First-principles data

Compound	Symmetry	System	Theory	Cell volume per atom [A^3/atom]	experiment
Sc5As4Te	Immm, No. 71	-	DFT-r2SCAN	21.5	-
Pb2SrN2	P-3m1, No. 164	-	HSEsol	20.0	-
Cu3Pt4Co	I4/mmm, No. 139	-	PET-OMat-S (machine-learned potential)	13.7	-
1T-PdSe2	P-3m1, No. 164	under uniaxial strain of -2.4% in the [0001] direction	DFT-r2SCAN	20.2	unstrained PdSe2 (Pbca): volume = 21.20 Å³/atom (diffraction)
N-Nb2O5	-	-2% isotropic strain within the (001) plane	HISS	13.4	unstrained Nb2O5 (C2/c): volume = 11.91 Å³/atom (diffraction)
Al6FeGe2	P-62m, No. 189	-	DFT-r2SCAN	15.8	-
PtNi	Amm2, No. 38	under uniaxial strain of +0.5% in the [001] direction	DFT-PBEsol	13.0	-
ZrAl2BaO6	P2_1/c, No. 14	at 5 GPa	DFT-r2SCAN	13.2	-
AgTi3	Pm-3m, No. 221	-	BLYP	17.8	AgTi3 (P4/mmm): volume = 17.31 Å³/atom (diffraction)
pilsenite (Bi4Te3)	R-3m, No. 166	-	DFT (LDA)	33.3	volume = 34.22 Å³/atom (diffraction)
Nb3Si2	P4/mbm, No. 127	-0.8% isotropic strain within the (100) plane	DFT-r2SCAN	15.7	-
CdZnRbBO3Cl2	R3, No. 146	at 0.5 GPa	PET-MAD-S 1.6 (machine-learned potential)	23.0	-
MnSi2	Fm-3m, No. 225	-	OFR2	13.8	-
PdTa3	Cmmm, No. 65	-	DFT-r2SCAN	17.1	-
Mo2Sr2CP2	C2/m, No. 12	+2% isotropic strain within the (100) plane	MACE-MPA-0 (machine-learned potential)	20.5	-
GeSn11	P31m, No. 157	-	GFN1-xTB (tight binding)	33.2	-
C6H4BBrO2	C2/c, No. 15	-2.25% isotropic strain within the (001) plane	HSE06+D3	11.8	unstrained C6H4BBrO2 (C2/c): volume = 12.09 Å³/atom (120 K, diffraction)
Ba2Pt4GeSb3	P-4m2	+1.6% biaxial strain in the (110) plane	MACE-MPA-0 (machine-learned potential)	24.3	-
monoclinic WMgO4	-	under uniaxial strain of -0.5% in the [010] direction	DFT-PBEsol	10.9	unstrained WMgO4 (P2/c): volume = 10.98 Å³/atom (diffraction)
Ti2V3Fe	R-3m	-	SevenNet-0 (machine-learned potential)	14.4	-
Sr3Zn2Sn2	Immm	-3% biaxial strain in the (001) plane	BEEF-vdW	31.1	-
C30H36Br2N2S4	P-1, No. 2	-	r2SCAN+D3(BJ)	10.5	-
LiNbO3-type ZnGeO3	-	-0.8% isotropic strain within the (11-20) plane	PET-OMat-S (machine-learned potential)	9.8	-
Sn3Ge7Pb6	R3m, No. 160	-	DFT-PBEsol	31.6	-